Superconducting temperature: calculated and measured

Nb3Bi (Pm-3n). Calculations give 0.4 K with PBEsol + SOC, by Allen and Dynes formula, 0.34 K with PBEsol + SOC and 0.3 K with isotropic Eliashberg theory in PBEsol. In the lab it is 4.5 K (A15 (Cr3Si type)), 3.05 K (β-W type, phase formed at 32 kbar and 900 °C) and 3 K (A15, high-pressure synthesised).

B2 YZn (Pm-3m). Calculations give 1.4 K with r2SCAN, 4.4 K with anisotropic Eliashberg theory in PBEsol and 3.6 K with isotropic Eliashberg theory in PBEsol. In the lab it is 0.33 K.

PtTl2 (I4/mcm). Calculations give 1.2 K with anisotropic Eliashberg theory in PBEsol, 1.1 K with isotropic Eliashberg theory in PBEsol and 2.3 K with anisotropic Eliashberg theory in r2SCAN. In the lab it is 1.58 K (C16).

L12 ScGa3. Calculations give 2.3 K with r2SCAN, 2.7 K with r2SCAN, by Allen and Dynes formula and 2.6 K with r2SCAN, by McMillan's formula. Measurements give 2.1 K (give or take 0.2, by magnetisation, heat capacity and resistivity, on a single crystal).

YCBr (C2/m). Calculations give 6.1 K with isotropic Eliashberg theory in r2SCAN. Experiment gives 5.04 K and 5 K.

tetragonal SrSi2. Calculations give 0.2 K with isotropic Eliashberg theory in PBEsol and 0.2 K with anisotropic Eliashberg theory in PBEsol. Measurements give 3.1 K.

CaTl3 (Pm-3m). Calculations give 1.9 K with anisotropic Eliashberg theory in PBEsol and 1.9 K with isotropic Eliashberg theory in PBEsol. Experiment gives 2.04 K (L1_2) and 2 K.

ZrRe2 (P63/mmc). Calculations give 8.9 K with r2SCAN, 8.1 K with PBEsol + SOC, by McMillan's formula and 7.7 K with isotropic Eliashberg theory in PBEsol. Experiment gives 5.9 K (C14).